DFT results

LDA predicts that Pb3SnHgS5 (space group R3m) has a volume of 23.7 Å³/atom.
MACE-MPA-0 (machine-learned potential) gives BeMg3S2Te2 (space group R3m) an elastic constant C44 of 10.66 GPa, a Poisson's ratio (Hill average) of 0.349, a longitudinal speed of sound in a polycrystal of 4.630 km/s, a transverse speed of sound in a polycrystal of 2.229 km/s and an elastic Debye temperature of 252.0 K.
r2SCAN predicts that cubic NbO2 (space group Fm-3m) has a density of 6.755 g/cm³, a mean distance to the nearest neighbour of 2.152 Å, a lattice constant a of 4.971 Å and a shortest distance from Nb to another atom of 2.152 Å. As measured, NbO2 (I41/a) has a density of 5.9 g/cm³ (X-ray).
rVV10 gives C18H10F2N2O4 (space group P21/c) a volume of 9.7 Å³/atom. When it is measured, the volume is 10.41 Å³/atom (293 K, diffraction).
rVV10 gives monoclinic GeCl3F3Si (space group C2/m) an energy of formation of -1.76 eV/atom.
HSE06 predicts that tetragonal Mo4TaN4 (space group I4/m) (remark: doubtful: it includes the strain energy of another functional's geometry) has an energy of formation of -0.41 eV/atom.
PBEsol+DMFT predicts that orthorhombic Co5Ga3 (space group Cmmm) has a largest lasting moment of a d shell in the paramagnet of 1.623 μB, a largest instantaneous moment of a d shell of 1.868 μB and a mass enhancement of the quasiparticles of 4.872.
r2SCAN predicts that Lu3Ru2Al (space group P4/mmm) (-3.6% biaxial strain in the (001) plane) has a density of states within about 0.2 eV of the Fermi level of 0.472 states/eV per atom, an energy relative to the unstrained cell of 30.97 meV/atom and a mean in-plane stress, positive in tension of -6.867 GPa.